Simulation summary

r²SCAN+rVV10 gives a 2D sheet of W2MoS3Se3 (Cm) (1 layer) (remark: doubtful) a valence band maximum below the vacuum level of 5.5 eV.

r²SCAN+rVV10 predicts that a 2D sheet of MoO3-II (1 layer) has a me* of 0.66 mₑ.

PBEsol predicts that a (001) slab of GeSiO4 (P2/c) (9.3 Å film) has a computed E_gap of 3.4 eV.

LDA predicts that antimony replacing selenium (site 1 of 2) in MoSeS (P-3m1) (8.33% Sb) (remark: doubtful: the moment doesn't fit the electron count, so bands are partly filled on this k-mesh) has a total spin moment ms of the cell of 0.551 μ_B and a highest spin moment of any atom of 0.111 μ_B.

LDA gives a 2D sheet of Janus SnSSe (P3m1) (1 layer) (remark: doubtful: it includes the strain energy of another functional's geometry) a heat of formation of -0.4 eV atom⁻¹.

r2SCAN predicts that β-Si3N4 (P63/m) has a unit-cell parameter a of 7.605 Å and a cell parameter along the c axis of 2.905 Å. Experiment gives it a = 7.606, c = 2.909 Å (β).

r2SCAN predicts that a (100) slab of Y2AlSi2 (Immm) (4.1 Å film) (remark: doubtful) has a density of states within about 0.2 eV of the Fermi energy of 0.390 states/eV per atom.

PBE predicts that nitrogen replacing oxygen (site 1 of 3) in Na5MnO4 (Pmn2_1) (12.5% N) has a total spin moment ms of the cell of 7 μ_B and a highest spin moment of any atom of 2.784 μ_B.

LDA gives a (010) slab of Ni2GeSi (P2_1/m) (5.1 Å film) a density of states within about 0.2 eV of the Fermi energy of 0.464 states/eV per atom.

PBEsol gives a (110) slab of LaIrP (I4_1md) (5.8 Å film) a density of states within about 0.2 eV of the Fermi energy of 0.483 states/eV per atom.

PBE+D3(BJ) gives a sheet of Hf3S4Se2 (Cm) (2 layers) a valence band maximum below the vacuum level of 5.9 eV.

PBE gives the (11-20) surface of InSc2N3 (P3m1) (3.4 Å film) a valence band maximum below the vacuum level of 3.7 eV.

PBE+D3(BJ) predicts that MoTiS3Te (P3m1) (remark: doubtful) has a density of states within about 0.4 eV of the Fermi energy of 0.473 states/eV per atom and a spin polarisation near the Fermi level of 12.69 %.

r2SCAN predicts that a (001) slab of SrMgO2 (Pnma) (17.1 Å film) has a valence band maximum below the vacuum level of 5.8 eV.

r2SCAN gives a neutral tantalum monovacancy in TiTaSi4 (F222) (36-atom cell, from the pure elements) (remark: doubtful: it includes the strain energy of another functional's geometry) a formation energy of 3.8 eV.

LDA predicts that CoAuPb4 (I422) has a density of states within about 0.2 eV of the Fermi energy of 0.774 states/eV per atom.

r²SCAN+D3(BJ) gives Cs2PtCl3Br3 (R3m) an ε∞ (isotropic average) of 3.053.

WC gives a (010) slab of Ge5Si (Imm2) (6.1 Å film, hydrogen-capped) a CBM depth below vacuum of 3.4 eV.

PBE gives lead replacing indium (next to 1 As and 3 P) in In6SbAs2P3 (P31m) (5.56% Pb) a computed E_gap (HOMO-LUMO) of 0.000 eV.

r²SCAN0 gives Br substituting for S (site 2 of 3) in HfSnS3Se (P3m1) (1 in 12) (remark: doubtful) a total spin moment ms of the cell of 0.500 μ_B and a highest spin moment of any atom of 0.062 μ_B.

PW91 predicts that a (11-20) slab of CdHgSTe (P3m1) (6.5 Å film) has a valence band maximum below the vacuum level of 5.5 eV.

r2SCAN gives CaLaSn (P6_3/mmc) a heat of formation of -0.7 eV atom⁻¹.

PBEsol predicts that tantalum replacing hafnium in HfNi3 (P6_3/mmc) (1 in 6) has a density of states within about 0.4 eV of the Fermi energy of 0.386 states/eV per atom.

r2SCAN gives a (101) slab of RuNiSi4 (P4/mmm) (12.7 Å film) a computed E_gap of 0.0 eV.

PET-OMAD-S (machine-learned potential) gives a (0001) slab of hexagonal close-packed Pb (5.8 Å film) a surface energy σ of 0.2 J m-2. Experiment gives Pb (fcc, Fm-3m) a mean surface energy of 0.6 J/m².

RPBE gives a (0001) slab of alpha-quartz SiO2 (P3_221) (7.3 Å film) a computed lowest direct bandgap of 3.786 eV. When bulk SiO2 (P42/mnm) is measured, the optical gap is 8.75 eV (single crystal, 290 K, optical absorption threshold).

PBEsol predicts that Fe3Sn (Fm-3m) has a frequency of the lowest Γ-point optical mode (negative values denote imaginary frequencies) of 181.7 cm-1.

SevenNet-l3i5 (machine-learned potential) gives a neutral palladium monovacancy in cubic Laves phase CaPd2 (24-atom cell, Pd-rich) a formation energy of 1.6 eV.

r2SCAN predicts that Sc4InN5 (Immm) has a unit-cell parameter a of 3.219 Å, a unit-cell edge length b of 4.544 Å, a cell parameter along the c axis of 16.03 Å, a crystal density of 5.167 g/cm3, a mean nearest-neighbor separation of 2.243 Å and a shortest interatomic distance d_min of 2.220 Å.

r²SCAN+D4 predicts that a 2D sheet of Sb2SeTe2 (R3m) (3 layers) (remark: doubtful) has a valence band maximum below the vacuum level of 4.2 eV.

r2SCAN predicts that LaYTaNbO8 (C2) (remark: doubtful: it includes the strain energy of another functional's geometry) has a ΔH_mix relative to LaYTa2O8 (C2) and LaYNb2O8 (C2) of 0.343 meV/atom.

LAK predicts that a neutral Mo vacancy (site 1 of 2) in WMo3N4 (P-6m2) (32-atom cell) has a density of states within about 0.4 eV of the Fermi energy of 0.341 states/eV per atom.